{"formula": "BaYSe2H", "sg": "P4/mmm", "case": "on the lattice of BaYSe2F", "xc": "r2SCAN", "incompressibility [GPa]": 47}
{"formula": "C6H3Cl2NO2", "sg": "P21/m", "case": "at 2 GPa", "xc": "GW (G0W0 from r²SCAN)", "calculated band-gap energy [eV]": 4.6}
{"formula": "Mg2Cd2S3Se", "sg": "R-3m", "xc": "PBEsol", "remark": "doubtful", "electron band mass [m_e]": 0.23}
{"formula": "stannite-type Cu2ZnSiS4", "case": "(110) biaxial strain, ε = +0.8%", "measured": "unstrained Cu2ZnSiS4 (Pmn21): volume = 18.26 Å³/atom (296 K, diffraction)", "xc": "PET-OMat-S (machine-learned potential)", "V/N [Å³ per atom]": 19}
{"formula": "C2H7ClN4O4Se", "sg": "P-1", "xc": "HSE06+D3", "calculated smallest valence-to-conduction band gap at the same k-point [eV]": 4.022}
{"formula": "Mg2SiO4", "sg": "P-3m1", "case": "-2.25% uniaxial strain along [1-100]", "xc": "PET-OMAD-S (machine-learned potential)", "E_strained − E_unstrained [meV per atom]": 2.388, "uniaxial stress (tension positive) [GPa]": -3.380}
{"formula": "Au2GeS3", "sg": "Imm2", "xc": "PBEsol", "mean density of states in a window of roughly ±0.2 eV centred on EF [states/eV per atom]": 0.254}
{"formula": "W2NiPt", "sg": "Pmmm", "xc": "MACE-MPA-0 (machine-learned potential)", "V/N [Å³ per atom]": 15}
{"formula": "MgScHf", "sg": "I4mm", "xc": "MACE-MPA-0 (machine-learned potential)", "lowest ω_opt(Γ) (< 0 if imaginary) [cm⁻¹]": 151.9}
{"formula": "KO2Cl", "sg": "Cmcm", "measured": "a = 6.145, b = 6.38, c = 7.375 Å (293 K, diffraction, on the paper's own axes)", "xc": "PBEsol", "lattice parameter a [Å]": 6.074, "unit-cell edge length b [Å]": 6.346, "lattice parameter c [Å]": 7.368, "density [g/cc]": 2.492, "mean NN distance [Å]": 1.880}
{"formula": "Be2Zn3S5", "sg": "R3m", "case": "at 2.5 GPa", "xc": "PBEsol", "electron band mass [m_e]": 0.41}
{"formula": "MoW3S7Te", "sg": "P3m1", "xc": "TM", "electron band mass [m_e]": 0.43}
{"formula": "In2AsPS6", "sg": "Imm2", "xc": "HSE06", "lattice parameter a [Å]": 7.194, "unit-cell edge length b [Å]": 8.131, "lattice parameter c [Å]": 9.151, "density [g/cc]": 3.275, "mean NN distance [Å]": 2.287}
{"formula": "PdPbF6", "sg": "R-3m", "xc": "PBEsol", "incompressibility [GPa]": 65}
{"formula": "BaCaTaNbO6", "sg": "F-43m", "case": "ε_[001] = +3%, uniaxial", "xc": "PBEsol+DMFT", "largest screened d-shell local moment in the paramagnetic phase [μB]": 0.364, "maximum equal-time d-shell moment [μB]": 1.576, "mass enhancement m*/m": 1.277}
{"formula": "Cd4S3Te", "sg": "Cmmm", "xc": "HSE06", "mean density of states in a window of roughly ±0.2 eV centred on EF [states/eV per atom]": 0.053}
{"formula": "Zr3TiO8", "sg": "I-42m", "xc": "WC", "calculated band-gap energy [eV]": 3.5}
{"formula": "C10H6S2", "sg": "P-1", "case": "at 1.5 GPa", "measured": "C10H6S2 (P-1) at ambient pressure: volume = 11.80 Å³/atom (298 K, diffraction)", "xc": "rVV10", "V/N [Å³ per atom]": 10}
{"formula": "W2VTe4Se2", "sg": "P3m1", "xc": "rVV10", "formation energy [eV per atom]": -0.2}
{"formula": "MgPbSn2Se4", "sg": "P2/m", "case": "shear strain of +5.4% between the [100] and [010] directions", "xc": "SG4", "E_strained − E_unstrained [meV per atom]": 6.526, "shear component of the stress tensor [GPa]": 1.541}
{"formula": "RuFeNi4", "sg": "Pmmm", "xc": "r2SCAN", "calculated band-gap energy [eV]": 0.0}
{"formula": "C2H6N10S2", "sg": "P-1", "xc": "r²SCAN+D3(BJ)", "V/N [Å³ per atom]": 10}
{"formula": "Cs3MnO4", "sg": "I-42m", "xc": "HSE06", "remark": "doubtful: two programs disagree under PBEsol", "electron band mass [m_e]": 1.87}
{"formula": "Mg2ZnO3", "sg": "I4/mmm", "case": "(100) biaxial strain, ε = -0.5%", "xc": "PBEsol", "remark": "doubtful", "harmonic average of the effective mass of holes over crystal directions [m_e]": 0.837}